First-principles data

According to LDA, orthorhombic TiSi in Cmmm, No. 65 has a lattice parameter a of 3.578 Å, a unit cell dimension b of 4.098 Å and a c of 3.768 Å.

At the r2SCAN level, hexagonal K6MgO4 in P6_3mc, No. 186 shows a lattice parameter a of 8.453 Å and a c of 6.581 Å. Experimentally, K6MgO4 (P63mc) has a = 8.47, c = 6.58 Å (hexagonal, single crystal).

At the PBEsol level, the Cl_N defect (site 5 of 5) in orthorhombic ordered Ta0.2Nb0.8N in Amm2, No. 38 (20% Cl-doped) shows a lattice parameter a of 2.864 Å, a unit cell dimension b of 2.929 Å, a c of 28.38 Å, an average distance from the dopant site to its 6 nearest neighbors of 2.740 Å and a change in average atomic volume of 11.82 %.

At the r2SCAN level, monoclinic SnSi7C6Ge2 in Pm, No. 6 shows a lattice parameter a of 5.852 Å, a unit cell dimension b of 3.270 Å and a c of 11.21 Å.

At the PBEsol level, the S_N defect (next to 1 Ge and 2 Si) in monoclinic GeSiN2O in P2_1, No. 4 (25% S-doped) shows a lattice parameter a of 5.595 Å, a unit cell dimension b of 5.249 Å, a c of 5.520 Å, an average distance from the dopant site to its 3 nearest neighbors of 2.249 Å and a change in average atomic volume of 10.00 %.

At the PBE+D3(BJ) level, Hf3ZrS3Se5 in P3m1 shows a lattice parameter a of 3.675 Å and a c of 23.81 Å.

At the r2SCAN level, the B_C defect in Nb2InC MAX phase in P6_3/mmc, No. 194 (1/8 substitution) shows a lattice parameter a of 3.191 Å, a c of 14.43 Å, an average distance from the dopant site to its 6 nearest neighbors of 2.221 Å and a change in average atomic volume of 0.483 %.

According to PBEsol, a film with its surfaces parallel to the (001) planes of Cu (≈7-Å-thick layer) has a lattice parameter a of 2.531 Å, an average nearest-neighbor distance ⟨dNN⟩ of 2.489 Å and a vertical height h between the lowest and highest atoms of 5.256 Å.

According to PBE, P substituting for Se in Ag2Se in P212121 (1 in 8) has a lattice parameter a of 4.339 Å, a unit cell dimension b of 7.027 Å, a c of 8.031 Å, an average distance from the dopant site to its 6 nearest neighbors of 2.575 Å and a change in average atomic volume of -0.740 %.

At the PBE level, tetragonal Ba2TiTaO6 in P4/mmm, No. 123 shows a lattice parameter a of 4.073 Å and a c of 8.169 Å.

According to PBEsol, Heusler Co2FeGe has a lattice parameter a of 5.648 Å, a density ρ of 9.082 g cm⁻³, an average nearest-neighbor distance ⟨dNN⟩ of 2.446 Å and a shortest interatomic distance of 2.446 Å. Experiment gives it a = 5.738 Å (298 K).

According to PBEsol, trigonal Ru7Ir3 in P3m1, No. 156 has a lattice parameter a of 2.701 Å and a c of 21.44 Å.

According to PBEsol, alpha-Al2O3 in R-3c, No. 167 has a lattice parameter a of 4.774 Å, a c of 13.02 Å, a density ρ of 3.955 g cm⁻³, an average nearest-neighbor distance ⟨dNN⟩ of 1.861 Å and a mean bond length at the Al site for 6-fold coordination of 1.918 Å. Measurements on it find a = 4.765, c = 12.982 Å (sapphire) and a density of 3.9 g/cm³ (Dupont fibre).

According to r2SCAN, the La_Ba defect in hexagonal BaAu5 in P6/mmm, No. 191 (1/6 substitution) (remark: doubtful: the k-mesh, or the interpolation on it, may be too coarse) has a lattice parameter a of 5.832 Å and a c of 4.500 Å.

According to PBE, trigonal Pb4CdSnTe6 in P-3m1, No. 164 has a lattice parameter a of 4.580 Å and a c of 22.37 Å.

At the PBE+D3(BJ) level, trigonal TaSnSe4 in P-3m1, No. 164 shows a lattice parameter a of 3.645 Å and a c of 12.14 Å.

According to r2SCAN, In3P2Sb in P3m1 has a lattice parameter a of 4.324 Å and a c of 10.65 Å.

According to r2SCAN, epsilon-Cu3Sn in Pmmn, No. 59 has a lattice parameter a of 4.287 Å, a unit cell dimension b of 5.484 Å and a c of 4.787 Å. Experimentally, Cu3Sn (Pmmn) has a = 4.32, b = 5.49, c = 4.74 Å (diffraction, on the paper's own axes).

At the r2SCAN level, the Si_C defect in trigonal TaWC in P3m1, No. 156 (1/9 substitution) shows a lattice parameter a of 3.125 Å, a c of 4.784 Å, an average distance from the dopant site to its 6 nearest neighbors of 2.350 Å and a change in average atomic volume of 3.123 %.

According to PBEsol, beta-Co has a lattice parameter a of 3.463 Å, a density ρ of 9.429 g cm⁻³, an average nearest-neighbor distance ⟨dNN⟩ of 2.448 Å and a shortest interatomic distance of 2.448 Å. In the lab, it shows a = 3.552 Å (β, fcc, 298 K) and a density of 8.8 g/cm³ (fcc, 298 K).

According to PBE+D3(BJ), Ta substituting for Nb in NbWS2Se2 in P-6m2 (1 in 4) has a lattice parameter a of 3.277 Å, a c of 12.41 Å, an average distance from the dopant site to its 6 nearest neighbors of 2.565 Å and a change in average atomic volume of 0.119 %.

According to r2SCAN, Ga3Al2AsSb4 in Imm2 has a lattice parameter a of 4.293 Å, a unit cell dimension b of 4.298 Å, a c of 30.11 Å, a density ρ of 4.933 g cm⁻³, an average nearest-neighbor distance ⟨dNN⟩ of 2.609 Å and a shortest interatomic distance of 2.521 Å.

At the PBE level, monoclinic PdNiSi2 in P2_1/m, No. 11 shows a lattice parameter a of 5.419 Å, a unit cell dimension b of 3.403 Å, a c of 5.939 Å, a density ρ of 6.711 g cm⁻³, an average nearest-neighbor distance ⟨dNN⟩ of 2.352 Å and an angle β between the conventional lattice vectors a and c of 90.47 °.

At the PBE level, tetragonal Sr2TiNbO6 in P4/mmm, No. 123 shows a lattice parameter a of 5.655 Å, a c of 4.015 Å, a density ρ of 5.330 g cm⁻³, an average nearest-neighbor distance ⟨dNN⟩ of 2.164 Å and a mean bond length at the Sr site for 12-fold coordination of 2.831 Å.